Simulation summary

[r2SCAN] Ge4Si3C (Pm, monoclinic): volume = 18.7 Å3/atom
[PET-OMat-S (machine-learned potential)] L12 AuPd3: lowest Γ-point phonon frequency excluding acoustic modes (imaginary reported as negative) = 117.2 cm^-1
[PET-MAD-S 1.6 (machine-learned potential)] Ag2ThAu2Se4 (C2/m) (remark: without LO-TO splitting): highest Γ-point phonon frequency = 186 cm^-1
[OFR2] CoTeI (Pmmn, orthorhombic), uniaxial strain ∥ [100]: +0.8%: DOS near EF (about ±0.2 eV) = 0.402 states/eV per atom
[r2SCAN] NbRhCo4 (F-43m, cubic): volume = 12.4 Å3/atom
[HSE06] TiTa2CN2 (P3m1, trigonal), same cell size and shape as TiW2CN2: computed E_gap = 0.00 eV
[LC-ωPBE] Sr2ScNbO6 (R-3, rhombohedral): computed direct gap Eg,dir = 10.24 eV
[SCAN] beta-PdCu, under 16 GPa pressure: computed E_gap = 0.00 eV; vs measured: PdCu (Pm-3m) at ambient pressure: band gap = 0 eV (metallic, no gap)
[r2SCAN] K2WOCl5 (I4mm, tetragonal), same cell size and shape as Rb2WOCl5: ⟨dNN⟩ = 2.501 Å, average distance from the K site to its 12 nearest neighbors = 3.515 Å
[PET-OMAD-S (machine-learned potential)] CaZn3Te4 (P-4m2, tetragonal) (remark: without LO-TO splitting): highest Γ-point phonon frequency = 240 cm^-1
[r2SCAN] ScAgF4 (P4/mmm): largest normal-mode wavenumber at the simulation cell's Brillouin-zone center = 489.4 cm^-1
[HSE06] PtIr2Cu3 (P-6m2), +2.25% biaxial strain in the (0001) plane: computed E_gap = 0.00 eV
[OFR2] Mg5ZnTe2SSe3 (P1, triclinic): direction-averaged hole mass mh (harmonic mean) = 0.906 mₑ, mixing energy relative to Mg5ZnS3Se3 and Mg5ZnTe3Se3 in the R3 structure = -0.235 meV atom⁻¹
[PBEsol] Cd6HgSe3Te4 (R3m, rhombohedral): ΔEf = -0.41 eV per atom
[PBEsol] BeHg3S4 (I-42m, tetragonal), +0.5% biaxial strain parallel to (001): volume = 21.9 Å3/atom
[SG4] CuAgB2S2Se2 (C2, monoclinic): direction-averaged hole mass mh (harmonic mean) = 0.753 mₑ
[MACE-MPA-0 (machine-learned potential)] Tl3NbO4 (Imm2, orthorhombic): bulk modulus B = 22 GPa
[MACE-MPA-0+D3(BJ) (machine-learned potential)] Rb2ThAu2S4 (C2/m, monoclinic) (remark: without LO-TO splitting): highest Γ-point phonon frequency = 277 cm^-1
[GAM] InAl2N3 (Imm2, orthorhombic), +1% biaxial strain parallel to (010): computed direct gap Eg,dir = 1.777 eV
[MACE-MPA-0 (machine-learned potential)] Be2SnPbPAs3 (P1, triclinic): transverse elastic wave velocity in the polycrystal = 2.379 km/s, Debye temperature (elastic) = 280.5 K
[r²SCAN+D3(BJ)] Cs2SnF3Br (I4mm, tetragonal): computed E_gap = 3.97 eV
[LDA] RuAl (P4/mmm): volume = 12.9 Å3/atom; vs measured: RuAl (Pm-3m): volume = 13.39 Å³/atom (diffraction)
[MS2] Cd2Sn2P3Sb (C2, monoclinic) (remark: doubtful: it includes the strain energy of another functional's geometry): ΔEf = -0.05 eV per atom
[PET-MAD-S 1.6+D3(BJ) (machine-learned potential)] RbCa2Cl5 (Immm, orthorhombic): volume = 26.6 Å3/atom
[MVS] In2AsPSe8 (P1, triclinic): CBM effective mass = 0.52 mₑ
[HSE06] In4Sb3P (Cm, monoclinic), +2% strain along the [001] axis, no transverse cell relaxation: E_strained − E_unstrained = 3.049 meV atom⁻¹, applied uniaxial stress (σ > 0 for tension) = 1.493 GPa
[r²SCAN+rVV10] B3PN2 (Cmcm): volume = 11.2 Å3/atom
[DD-r²SCANH+SOC] Rb2KAu3Sb2 (R-3m), at 2 GPa: computed E_gap = 1.65 eV
[PBEsol] Ba3SrO4 (Pm-3m, cubic): average high-frequency dielectric constant = 4.189, n_avg (long-wavelength limit, mean over directions) = 2.047, extraordinary minus ordinary refractive index = 0.000
[HSE12] MgGaAlSeS2Te (P1, triclinic), -0.8% biaxial strain parallel to (001): volume = 25.4 Å3/atom
[PBEsol] α-GaF3 (remark: doubtful): VRH Poisson's ratio = 0.074
[r²SCAN+D4] Cs2SrCdCl6 (Fm-3m), +0.8% biaxial strain in the (110) plane: volume = 32.4 Å3/atom